DFT results

At the DFT-r2SCAN level, tetragonal NbRhZn in #107 shows a crystal density of 9.604 g/cm^3, an average nearest-neighbour interatomic distance of 2.656 angstrom, an a-axis lattice constant of 3.155 angstrom, a c-axis lattice parameter of 9.071 angstrom and a Zn-site bond length averaged over the 10 nearest neighbours of 2.765 angstrom.
At the DFT-PBEsol level, tetragonal Ru$_{3}$NiSi$_{2}$ in #115 shows an orientationally averaged unscreened plasma frequency of 5.649 eV, a Drude plasma frequency for light polarized in the basal plane of 5.812 eV, an intraband plasma energy for polarisation parallel to the c axis of 5.307 eV, an orientationally averaged ρλ figure of merit of 6.835 10⁻¹⁶ Ω m², a basal-plane ρλ of 6.842 10⁻¹⁶ Ω m² and a product of resistivity and electron mean free path along the c direction of 6.823 10⁻¹⁶ Ω m².
According to WC, cubic Ni$_{2}$AgZn in #225 (under an applied pressure of 16 GPa) has a density of states N(E) averaged over approximately E$_{F}$ ± 0.2 eV of 0.315 states/eV per atom.
According to LAK, cubic PbTiF$_{6}$ in #225 (+3% [001] uniaxial strain, lateral dimensions fixed) has a calculated E$_{g}$ of 4.58 eV.
According to DFT (LDA), orthorhombic ZrIr$_{2}$ in #65 (in the unit cell of TiIr$_{2}$) has a density of states N(E) averaged over approximately E$_{F}$ ± 0.2 eV of 0.511 states/eV per atom.
At the DFT-HSE06 level, tetragonal In$_{2}$Ga$_{2}$BSb$_{5}$ in #119 shows a formation enthalpy of 0.02 eV/atom.
At the r²SCAN+rVV10 level, tetragonal NbCrC$_{2}$ in #123 shows a V/N of 10.4 A^3/atom.
According to DFT-r2SCAN, tetragonal Pd$_{5}$Cu in #123 has a V/N of 14.4 A^3/atom.
At the DFT-r2SCAN level, trigonal TiWSe$_{2}$Te$_{2}$ in #156 (in the unit cell of NbWSe$_{2}$Te$_{2}$) shows a density of states N(E) averaged over approximately E$_{F}$ ± 0.2 eV of 0.234 states/eV per atom.
According to DFT-r2SCAN, In3BP3As in R3m has a formation enthalpy of -0.05 eV/atom.
According to DFT-r2SCAN, orthorhombic KNaC$_{2}$N$_{2}$ in #26 (remark: doubtful) has a conduction-band effective mass of 1.92 m0.
At the DFT-PBEsol level, In5Al3N8 in Cm shows a lowest optical phonon frequency at Γ (imaginary shown as negative) of 69.69 cm⁻¹.
At the DFT-HSE06 level, Ba4RhAsBrCl in P2/m shows a calculated E$_{g}$ of 1.20 eV.
At the DFT-r2SCAN level, trigonal RbYS$_{2}$ in #164 shows a calculated E$_{g}$ of 2.86 eV. When RbYS2 (R-3m) is measured, the band gap is 4.04 eV (doped, band edge in photoluminescence excitation).
At the AM05 level, monoclinic ZrO2 in P21/c (-3.6% uniaxial strain along [010]) shows a calculated minimum direct band gap of 3.974 eV. In the lab, unstrained ZrO2 (monoclinic, P21/c) shows a smallest direct gap of 5.3 eV (electron energy loss spectroscopy).
At the DFT (LDA) level, cubic Ba$_{2}$AuP in #225 shows a harmonic average of the effective mass of holes over crystal directions of 0.193 m0, a shear modulus (VRH average) of 26.70 GPa, a VRH-averaged elastic modulus E of 67.75 GPa, an elastic modulus C$_{11}$ of 89.27 GPa and an elastic modulus C$_{12}$ of 28.57 GPa.
At the r²SCAN+SOC level, TlScCdF6 in P312 shows a conduction-band effective mass of 0.71 m0.
According to PET-OMat-S (machine-learned potential), rhombohedral Li$_{4}$CaN$_{2}$ in #166 has an elastic modulus C$_{11}$ of 89.21 GPa, an elastic modulus C$_{12}$ of 32.37 GPa, an elastic modulus C$_{13}$ of 6.81 GPa, an elastic modulus C$_{33}$ of 158.2 GPa and an elastic modulus C$_{44}$ of -15.31 GPa.
According to DFT-PBEsol, BaN<sub>2</sub>Ti in I-42d, tetragonal (under 20 GPa) has a V/N of 14.2 A^3/atom.
At the rSCAN level, orthorhombic Pb$_{3}$HgS$_{3}$Te in #25 shows a V/N of 28.5 A^3/atom.
According to DFT-PBEsol, tetragonal Tl$_{2}$PtBr$_{2}$Cl$_{4}$ in #139 has a conduction-band effective mass of 0.50 m0.
At the TM level, NiSe in P42/mmc shows a V/N of 18.1 A^3/atom. When NiSe (P63/mmc) is measured, the volume is 15.51 Å³/atom (diffraction).
According to DFT-PBEsol, Mg3Pd2Cu in P4/mmm has a formation enthalpy of -0.48 eV/atom.
At the DFT-PBEsol level, orthorhombic Ag$_{2}$HgSiTe$_{4}$ in #31 shows a V/N of 30.5 A^3/atom.
At the DFT-r2SCAN level, monoclinic InSi$_{3}$C$_{3}$N in #6 shows a V/N of 11.4 A^3/atom.
At the DFT (LDA) level, cubic TaMn in #221 shows a formation enthalpy of -0.28 eV/atom.
According to DFT-PBEsol, trigonal Ba$_{2}$SrAs$_{2}$ in #164 (ε$_{biax}$ = -1.5% in the (0001) plane) has a total energy per atom referenced to zero strain of 3.004 meV/atom and an average in-plane stress (tensile positive) of -0.882 GPa.
According to r²SCAN+D3(BJ), AlGaAs2O8 in I-4m2 has a formation enthalpy of -1.74 eV/atom.
According to MACE-MPA-0 (machine-learned potential), tetragonal Ti$_{2}$MoPd in #123 has an elastic modulus C$_{44}$ of 42.81 GPa, a polycrystalline Poisson's ratio ν (Hill average) of 0.346, a longitudinal wave speed c$_{L}$ in a polycrystal of 5.369 km s⁻¹, a v$_{t}$ (polycrystal) of 2.604 km s⁻¹ and an elastic-constant Debye temperature T$_{D}$ of 346.8 K.
According to DFT (LDA), tetragonal CsMg$_{4}$PAs$_{2}$ in #123 has a V/N of 24.6 A^3/atom.
At the DFT-HSE06 level, cubic BeHg$_{3}$S$_{4}$ in #215 shows a calculated E$_{g}$ of 1.36 eV.
At the AM05 level, tetragonal AgAuCdSiS$_{4}$ in #82 (remark: doubtful: it includes the strain energy of another functional's geometry) shows a formation enthalpy of -0.33 eV/atom.